{"compound": "Rb2Pt(OH)6", "space_group": "R-3", "method": "DFT-r2SCAN", "volume [Å³/atom]": 11.0}
{"compound": "KLiHgBr₄ (potassium lithium mercury bromide)", "space_group": "P2₁/m, no. 11", "method": "r²SCAN+rVV10", "volume [Å³/atom]": 29.4}
{"compound": "K6PuBr8", "space_group": "R-3", "method": "r²SCAN+rVV10", "volume [Å³/atom]": 34.6}
{"compound": "intermetallic Y₂NiSn₃", "space_group": "Cm, no. 8", "method": "DFT-r2SCAN", "volume [Å³/atom]": 23.2}
{"compound": "La2Cu3Ga4Sn", "space_group": "P-4m2", "method": "DFT-r2SCAN", "volume [Å³/atom]": 19.4}
{"compound": "C₁₁H₁₉NO₄", "space_group": "P1, no. 1", "method": "r²SCAN+rVV10", "volume [Å³/atom]": 8.2, "experimental value": "volume 9.08 Å³/atom (293 K, diffraction)"}
{"compound": "PuAm4O10", "space_group": "I4/mmm", "method": "DFT-r2SCAN", "volume [Å³/atom]": 13.0}
{"compound": "K₄LaAc₃Se₈ (potassium lanthanum actinium selenide)", "space_group": "R3̄m, no. 166", "method": "r²SCAN+rVV10", "volume [Å³/atom]": 33.4}
{"compound": "Cs₄SrPb₃F₁₂ (cesium strontium lead fluoride)", "space_group": "Im3̄m, no. 229", "method": "DFT-r2SCAN", "volume [Å³/atom]": 22.4}
{"compound": "La₂H₄Po", "space_group": "R3̄m, no. 166", "method": "DFT-r2SCAN", "volume [Å³/atom]": 17.3}
{"compound": "MoO₅As", "space_group": "P4/n, no. 85", "method": "r²SCAN+U+rVV10", "volume [Å³/atom]": 11.9}
{"compound": "YCuSi (yttrium copper silicide)", "space_group": "P4/nmm, no. 129", "method": "DFT-r2SCAN", "volume [Å³/atom]": 18.3, "experimental value": "YCuSi (P63/mmc): volume 18.49 Å³/atom (diffraction)"}
{"compound": "Ta₂Ni₃Se₈ (tantalum nickel selenide)", "space_group": "Pbam, no. 55", "method": "DFT-r2SCAN", "volume [Å³/atom]": 21.6}
{"compound": "intermetallic Y₂Pt₃Al", "space_group": "P6₃/mmc, no. 194", "method": "DFT-r2SCAN", "volume [Å³/atom]": 18.4}
{"compound": "Mo₃Cr₃Si₂ (molybdenum chromium silicide)", "space_group": "R32, no. 155", "method": "DFT-r2SCAN", "volume [Å³/atom]": 13.1}
{"compound": "SrHgRe₂O₈ (strontium mercury rhenium oxide)", "space_group": "C2/m, no. 12", "method": "r²SCAN+rVV10", "volume [Å³/atom]": 22.0}